Computed values

* cubic AgTaO₃ (Pm3̄m), on the lattice of KTaO3: PW91 calculated band gap 1.70 eV
* rock-salt RbCl (Fm-3m): GW (G0W0 from PBE) calculated band gap 7.68 eV [experimental value: band gap = 8.2 eV (rocksalt, 80 K, direct, Γ15(3/2)-Γ1 interband threshold, optical absorption)]
* MnSe (P63/mmc): HSEsol (remark: not the ground state) calculated band gap 0.00 eV [experimental value: MnSe (NaCl type, Fm-3m): band gap = 2.5 eV]
* rock-salt LiBr (Fm-3m), at 1.5 GPa: r2SCAN calculated band gap 6.23 eV [experimental value: LiBr (rock salt, Fm-3m) at ambient pressure: band gap = 7.6 eV (mostly low-temperature values)]
* hexagonal NaNbS₂ (P6₃/mmc): WC calculated band gap 0.58 eV
* triclinic H₂SeO₃ (P1), at 6 GPa: LDA calculated band gap 3.92 eV
* tetragonal RuPdAl₂ (P4/mmm), on the lattice of RuNiAl2: PBE calculated band gap 0.00 eV
* MoS₂, two-dimensional (2D) nanosheet, -1.6% uniaxial strain in its plane, at right angles to a shortest lattice vector: LDA calculated band gap 1.96 eV
* trigonal Se (P3₂21), +3% uniaxial strain along [11-20], other dimensions held: PBE+D3 calculated band gap 0.50 eV [experimental value: unstrained Se (P3121): band gap = 1.74 eV]
* orthorhombic SnGe₃Si₂N₈ (Imm2), -1% biaxial strain in the (001) plane: HSE06@PBE calculated band gap 3.51 eV
* H2ZnSO5 (P-1), -3.6% biaxial strain in the (100) plane, other dimensions held: r2SCAN calculated band gap 5.57 eV
* rhombohedral Sc₅AlN₆ (R3), on the lattice of Ga5AlN6: PBE calculated band gap 3.19 eV
* YAl3B2N6 (P3m1): HSE06@PBE calculated band gap 3.47 eV
* rhombohedral TaMoN (R3m): r2SCAN calculated band gap 0.00 eV
* rhombohedral GeSe: PBEsol calculated band gap 0.40 eV [experimental value: GeSe (orthorhombic, Pnma): band gap = 1.14 eV (single crystal)]
* tetragonal Ba₂ScTaO₆ (P4/mmm), P4/mmm order with 67% unlike pairs: PBEsol calculated band gap 2.83 eV [experimental value: Ba2ScTaO6 (Fm-3m): band gap = 4.66 eV (powder, diffuse reflectance)]